compound; symmetry; case; functional; remark; calculated band gap [eV]; observed
ordered YSc0.5In0.5N2; #119; -; GW (G0W0 from PBEsol); -; 1.67; -
spinel CdRh2O4; -; on the lattice of ZnRh2O4; HSE06 hybrid DFT; -; 2.95; -
CdHg3Zn2Te6; #156; -; r2SCAN meta-GGA; doubtful; 0.23; -
sinoite (Si2N2O); -; +3% biaxial strain in the (001) plane; WC; -; 4.57; -
ordered PbSe0.5Te0.5; #166; on the lattice of Sn2SeTe; HSE06 hybrid DFT; -; 0.63; unstrained PbSe0.5Te0.5 (alloy, Fm-3m): band gap 0.3 eV (300 K, optical gap)
ScHf2TaO8; #82; +1% biaxial strain in the (001) plane; DFT (PBE); -; 3.74; -
Zn2HfSnO6; R3; -; DFT-LDA; -; 2.41; -
CrNbCN; #123; -; DFT (PBE); not the ground state; 0.00; -
ordered RuGe0.75Si0.25; #146; -2% biaxial strain in the (0001) plane; HSE06@PBE; doubtful: the k-points may have missed a band edge, or a crossing of bands; 0.24; -
GaB3N3Sb; #25; -; revPBE+D3(BJ); -; 0.00; -
NbWO4; Cmmm; -; rSCAN; -; 0.00; -
CaTiO3; #221; on the lattice of SrTiO3; HSE03; -; 3.07; unstrained CaTiO3 (Pnma): band gap 3.62 eV
ZrTi3O8; Cm; at 5 GPa; HSE06 hybrid DFT; -; 4.47; -
BaPbSn2O6; #123; -; PBE0@PBE; -; 3.92; -
AlBNP; #187; -; HSE06@PBE; -; 0.45; -
InS; #194; -; HSE06 hybrid DFT; -; 1.47; InS (Pnnm): band gap 1.9 eV (single crystal, 300 K, optical measurements)